| Crystal | Space group | System | measured | Method | Remark | Result |
|---|---|---|---|---|---|---|
| ordered LiSn0.5Si0.5Te2 | I-42m, tetragonal | - | - | r²SCAN | - | ΔEf -0.5 eV atom⁻¹ |
| Ge3TeSe2 | P3m1 | temperature: 600, bands: hse06, carriers: electrons, doping: 19 | - | strained cells' levels (r2SCAN, without spin-orbit coupling) | - | electron DP constant 2.9 eV |
| BaAg2SiS4 | I-42m, tetragonal | - | band gap 2.2 eV (powder, diffuse reflectance) | r²SCAN | - | theoretical energy gap 1.4 eV |
| SrSnSb2 | I-42d, tetragonal | - | - | r²SCAN | - | calculated density 4.97 g/cc; E_compound − E_competing phases 146 meV/atom; atomization energy per atom 2.99 eV atom⁻¹ |
| orthorhombic ZnSnN2 | Pna2_1, orthorhombic | - | - | HSE06 | - | ΔEf 0.0 eV atom⁻¹ |
| SrCa(O2)2 | C2 | - | - | r2SCAN+rVV10 | - | V/N 13 Å³ per atom |
| PtCu3 | Pm-3m | (111) surface | - | r²SCAN | - | specific surface energy 1.6 J m⁻² |
| Cs4FeRuO6 | C2, monoclinic | temperature: 300 | - | HSE06 | without scattering by spins | lattice contribution to the thermal conductivity at 300 K, maximum over all directions (Boltzmann transport, HSE06) 0.91 W/(m·K); average lattice thermal conductivity without isotope scattering at 300 K from the Boltzmann transport equation using HSE06 0.60 W/(m·K); HSE06 lattice thermal conductivity in the a direction at 300 K from the phonon BTE 0.50 W/(m·K); κph,b (300 K, HSE06 BTE) 0.41 W/(m·K); c-axis lattice thermal conductivity at 300 K from the Boltzmann transport equation with HSE06 0.91 W/(m·K) |